formula & space group & system & experiment & functional & remark & result \\
\hline
TiAu2 & P4/nmm & - & - & PET-MAD-S 1.6 (machine-learned potential) & - & lowest Γ-point phonon frequency excluding acoustic modes (imaginary reported as negative) 69.21 cm⁻¹ \\
ZrTiRuN$_3$ & P312, No. 149 & - & - & PBEsol & without LO-TO splitting & highest-frequency Γ mode without LO–TO splitting 630 cm⁻¹ \\
Ba$_3$Sc$_2$Cu$_2$O$_5$S$_2$ & I4/mmm, No. 139 & - & - & r2SCAN+D3(BJ)-ATM & - & static dielectric constant ε$_0$ 21.1 \\
LuPd2Ag & C2/m & - & - & PET-OMat-S (machine-learned potential) & - & atomic volume 17.6 Å³/atom \\
sodium tellurate(VI) (Na$_2$TeO$_4$) & I4/mmm, No. 139 & - & - & AFQMC & - & cohesion energy 3.679 eV atom⁻¹ \\
strontium zincate (SrZnO$_2$) & R$\bar{3}$m, No. 166 & (10$\bar{1}$0) in-plane biaxial strain of +1% & - & r2SCAN+D4 & - & lowest Γ-point phonon frequency excluding acoustic modes (imaginary reported as negative) 117.5 cm⁻¹; relative permittivity ε$_r$ (electronic contribution, averaged over directions) 3.196; mean long-wavelength refractive index 1.788 \\
SrCaZrPbO6 & R3 & +0.8% uniaxial strain along [1-100] & - & LDA & - & computed minimum direct band gap 2.532 eV \\
YRbO$_2$ & R$\bar{3}$m, No. 166 & - & - & WC & - & computed E$_g$ 0.87 eV \\
In2Ga2As3Sb & P3m1 & at 1 GPa & - & r2SCAN & - & lowest Γ-point phonon frequency excluding acoustic modes (imaginary reported as negative) 29.36 cm⁻¹ \\
Ti$_3$S$_3$Se$_2$Te & R3, No. 146 & at 1 GPa & - & rVV10 & - & N(E) within ~0.2 eV of E$_F$ 0.349 states/eV per atom \\
SrCaMgAs2 & Cmc21 & - & - & PBEsol & - & enthalpy of formation -1.10 eV atom⁻¹ \\
ScAgS2 & P-3m1 & - & - & PBEsol & without LO-TO splitting & highest-frequency Γ mode without LO–TO splitting 318 cm⁻¹ \\
D019 Ni$_3$Sn & - & - & volume = 12.89 Å³/atom (diffraction) & r2SCAN & - & atomic volume 12.5 Å³/atom \\
BaHfP2O8 & P-3m1 & - & - & r2SCAN & - & computed E$_g$ 5.11 eV \\
Al3As2P & P3m1 & - & - & PET-OMat-S+D3(BJ) (machine-learned potential) & - & G$_{Hill}$ 41.43 GPa; polycrystalline Young's modulus (Hill) 105.5 GPa; elastic constant C$_{11}$ 141.1 GPa; elastic constant C$_{12}$ 49.81 GPa; elastic constant C$_{13}$ 40.90 GPa; elastic constant C$_{33}$ 152.0 GPa \\
δ1-molybdenum mononitride & - & - & - & revTPSS & - & N(E) within ~0.4 eV of E$_F$ 0.563 states/eV per atom \\